First-principles data

GGA-PBEsol run on full-Heusler VFe2Si finished: V/N = 10.7 Å^3/atom; vs lab value: volume = 11.15 Å³/atom (diffraction)
PET-MAD-S 1.6 (machine-learned potential) run on InGa2Al3P6 [P31m] finished: E_form = -0.59 eV atom⁻¹
r²SCAN run on α-zirconium [P63/mmc] finished: D(E) averaged from about 0.2 eV below to about 0.2 eV above E_F = 0.851 states/eV per atom, average Fermi velocity = 3.755 10⁵ m/s, polycrystalline shear modulus in the Voigt-Reuss-Hill approximation = 40.36 GPa, aggregate Young's modulus Y (VRH) = 106.1 GPa, elastic modulus C11 = 152.2 GPa, elastic modulus C12 = 65.33 GPa; vs lab value: shear modulus = 32.8 GPa, Young's modulus = 94.5 GPa (hcp, average), C11 = 143.5 GPa (α, single crystal), C12 = 73.04 GPa (α (hcp), single crystal, 298 K, adiabatic)
GGA-PBEsol run on MgNi2P [Pnma], +1% uniaxial strain along [001] finished: D(E) averaged from about 0.4 eV below to about 0.4 eV above E_F = 0.382 states/eV per atom, strain energy per atom = 0.538 meV/atom, axial stress under uniaxial loading (tensile positive) = 1.276 GPa